Calculated properties

HfZrO4 in #115, -1% biaxial strain in the (001) plane by HSE06@PBE -> theoretical minimum direct band gap 6.428 eV
Sn2SSe in #11 by rev-vdW-DF2 -> theoretical minimum direct band gap 0.816 eV
Ga4Se3S in #156, +5.4% shear strain between [11-20] and [0001] by HSE06@PBE -> theoretical minimum direct band gap 1.611 eV
wurtzite CdTe in P63mc by DFT-HSE06 -> theoretical minimum direct band gap 1.437 eV [lab value: CdTe (P63mc): band gap 1.47 eV (film, UV-Vis absorption)]
LaScO3 in #156, at 4 GPa by GW (G0W0@PBE) -> theoretical minimum direct band gap 5.681 eV [lab value: LaScO3 (Pnma) at ambient pressure: band gap 6.0 eV (onset of optical conductivity)]
Cd4Te3Se in #215, +3% biaxial strain in the (111) plane by HSE06@PBE -> theoretical minimum direct band gap 1.113 eV
Ge4SSe2Te in #6 by PBE0@PBE -> theoretical minimum direct band gap 1.886 eV
tetragonal HfO2 by DFT-PBEsol -> theoretical minimum direct band gap 4.676 eV [lab value: HfO2 (monoclinic, P21/c): smallest direct gap 5.61 eV (powder, 300 K, diffuse reflectance)]